r2SCAN+rVV10 gives As3Ba5 [P63/mcm, #193] a calculated band-gap energy of 0.6 eV.
HSE06 gives CCoO5 [P1, #1] a calculated band-gap energy of 3.1 eV.
evGW0 predicts that n = 2 Ruddlesden–Popper O7Sr3Ti2 (using the r²SCAN-relaxed structure) has a calculated band-gap energy of 4.1 eV. As measured, O7Sr3Ti2 (I4/mmm) has a band gap of 3.14 eV (powder, UV-visible diffuse reflectance).
HSE06 gives CoMgMn3O8 [Cm, #8] a calculated band-gap energy of 1.9 eV.
HSE06 predicts that GaO5Ra3 [I4/mcm, #140] has a calculated band-gap energy of 0.5 eV.
GW (G0W0@r2SCAN) gives SrTiO3 [P4mm] a calculated band-gap energy of 3.5 eV. When SrTiO3 (perovskite, Pm-3m) is measured, the band gap is 3.25 eV (ellipsometry).
GW (G0W0@r2SCAN) gives chalcopyrite AgInSe2 [I-42d] a calculated band-gap energy of 1.1 eV. Measurements on it find a band gap of 1.24 eV (chalcopyrite, 300 K).
HSE06 predicts that MnRbS2 [C2/c, #15] has a calculated band-gap energy of 0.9 eV.
HSE06 predicts that CeRb2ScSe4 [P2/m, #10] has a calculated band-gap energy of 2.5 eV.
HSE06 predicts that BrCe2ClO2 [P4mm, #99] has a calculated band-gap energy of 3.3 eV.
HSE06 predicts that F3N4Sr8 [C2/m, #12] has a calculated band-gap energy of 1.0 eV.
GW (G0W0@r2SCAN) gives Hg2Nb2O7 [Fd-3m] a calculated band-gap energy of 1.8 eV. Measurements on it find a band gap of 1.8 eV (n-type electrode).
G0W0@PBE predicts that YVO4 [I41/amd] (on the r2SCAN structure) has a calculated band-gap energy of 5.0 eV. In experiments on YVO4 (I41/amd), the band gap is 3.8 eV (zircon, single crystal, optical absorption and reflectance).
HSE06 gives K3Fe2H9 [P63/mmc] a calculated band-gap energy of 2.9 eV.
HSE06 gives CeYCu2O2S2 [P4mm] a calculated band-gap energy of 2.5 eV.
G0W0@r2SCAN, plus r2SCAN's shift by spin-orbit coupling predicts that CoSb3 [Im-3] (on the r2SCAN structure) has a calculated band-gap energy of 0.6 eV. Measurements on it find a band gap of 0.04 eV (skutterudite, p-type, low-temperature quantum oscillations, Shubnikov-de Haas).
GW (G0W0@r2SCAN) predicts that Cu2SSe2Zr [C2/m, #12] has a calculated band-gap energy of 1.3 eV.
GW (G0W0@r2SCAN) gives CuInSe4Zn2 [I-42m, #121] a calculated band-gap energy of 1.5 eV.
G0W0@PBE gives PtAs2 [Pa-3] (on the r2SCAN structure) a calculated band-gap energy of 0.3 eV. In the lab, it shows a band gap of 0.55 eV.
r2SCAN+rVV10 gives Ba2P [Pnnm] a calculated band-gap energy of 0.0 eV.
HSE06 gives Cl3CrFTl2 [Cmmm, #65] a calculated band-gap energy of 2.2 eV.
GW (G0W0@r2SCAN) predicts that orthorhombic Ag2SO4 [Fddd] has a calculated band-gap energy of 4.1 eV. In the lab, it shows an optical gap of 3.86 eV (at room temperature, by diffuse reflectance, on a polycrystalline sample).
HSE06 gives K2CrNpSe4 [P2/m] a calculated band-gap energy of 0.3 eV.
HSEsol predicts that BiMnO3 [C2/c, #15] has a calculated band-gap energy of 2.0 eV. Experimentally, BiMnO3 (C2/c) has a band gap of 0.9 eV (monoclinic distorted perovskite, powder, soft X-ray emission and absorption).